Simulation summary

Crystal & Symmetry & Case & Method & Volume [Å^3/atom] & experiment \\
\hline
monoclinic In2Ga2As3Sb & Cm, No. 8 & -4.5% biaxial strain in the (001) plane & PET-OMAD-S (machine-learned potential) & 25.4 & - \\
tetragonal CdPbS2 & P-4m2, No. 115 & - & r2SCAN & 30.1 & - \\
orthorhombic InGaTe2 & I222, No. 23 & +2% uniaxial strain along [100] & PBE & 31.2 & - \\
indium nitride & - & - & r2SCAN & 15.6 & volume 15.39 Å³/atom (diffraction) \\
ZnP4 & P41212 & -1.2% uniaxial strain along [100] & MACE-MPA-0 (machine-learned potential) & 18.3 & - \\
TeSe & P4/mmm & -2.25% uniaxial strain along [110] & PBEsol+SOC & 26.2 & - \\
tetragonal AgAl3 & P4/mmm, No. 123 & - & PBE & 16.8 & - \\
monoclinic Mg3CdHg4O8 & Pm, No. 6 & - & MACE-MPA-0 (machine-learned potential) & 15.7 & - \\